Calculated properties

half-Heusler TiIrSb by PBEsol -> bulk elastic modulus 173 GPa
LaLuNiCu (#38) by PET-OMat-S (machine-learned potential) -> bulk elastic modulus 62 GPa
RhPt2Al2 (#164) by PBEsol -> bulk elastic modulus 190 GPa
YZrIn (#107) by MACE-MPA-0 (machine-learned potential) -> bulk elastic modulus 68 GPa
In3ScAl2Sb6 (#25) by SevenNet-0 (machine-learned potential) -> bulk elastic modulus 42 GPa
ZnHg4S4Te (I-4) by PBEsol -> bulk elastic modulus 58 GPa
ZrTi3Ag4In4 (#215) by PET-MAD-S 1.6 (machine-learned potential) -> bulk elastic modulus 87 GPa
Ba3PtAu2As3 (R32) by HSE06 -> bulk elastic modulus 60 GPa
Sr2Cu2TiSe5 (#12) by PBEsol -> bulk elastic modulus 54 GPa
GdPdZn2Al (#44) by HSE06 -> bulk elastic modulus 86 GPa
yttrium trialuminide (YAl3) (#166) by PET-OMAD-S (machine-learned potential) -> bulk elastic modulus 80 GPa
hexagonal chromium disilicide by PET-OMAD-S (machine-learned potential) -> bulk elastic modulus 202 GPa; vs experiment: bulk modulus = 172 GPa (single crystal)
Ga2AlBAs4 (#111) by PBEsol -> bulk elastic modulus 82 GPa
Lu2S2Te (#164) by PET-OMat-S (machine-learned potential) -> bulk elastic modulus 67 GPa
Sr4PdPt3As4 (#5) by PBEsol -> bulk elastic modulus 85 GPa
ScPt2Zn (#139) by PET-MAD-S 1.6 (machine-learned potential) -> bulk elastic modulus 160 GPa
Ga2Al2PBi3 (#160) by PET-MAD-S 1.6 (machine-learned potential) -> bulk elastic modulus 48 GPa
SrAg2Se2 (#164) by LDA -> bulk elastic modulus 64 GPa
BeAl2SiP4 (#121) by PBEsol -> bulk elastic modulus 91 GPa
CaZn2In (#123) by PBEsol -> bulk elastic modulus 48 GPa
HfNb3 (#123) by PBEsol -> bulk elastic modulus 160 GPa
Ge4Te3Se (#160) by LDA -> bulk elastic modulus 49 GPa
TaB2 (P63/mmc) by HSE06 -> bulk elastic modulus 302 GPa; vs experiment: TaB2 (AlB2-type hexagonal, P6/mmm): bulk modulus = 336.3 GPa (powder, equation of state from high-pressure X-ray diffraction)
LaFe2C2 (#139) by HSE06 -> bulk elastic modulus 176 GPa
Ca2PI (#166) by LDA -> bulk elastic modulus 41 GPa
Rb2KInIBr3 (#6) by PBEsol -> bulk elastic modulus 15 GPa
Sc3Ir2Cu (#65) by MACE-MPA-0 (machine-learned potential) -> bulk elastic modulus 138 GPa
LiInSSe (I212121) by PBEsol -> bulk elastic modulus 36 GPa
LuGaAl2O6 (#160) by PBEsol -> bulk elastic modulus 199 GPa
Sc6NiPd2Zn3 (#65) by PET-OMat-S (machine-learned potential) -> bulk elastic modulus 86 GPa
La2Al2O2Se3S (#26) by SevenNet-0 (machine-learned potential) -> bulk elastic modulus 63 GPa
Hg2SnGeP4 (I-4) by MACE-MPA-0 (machine-learned potential) -> bulk elastic modulus 66 GPa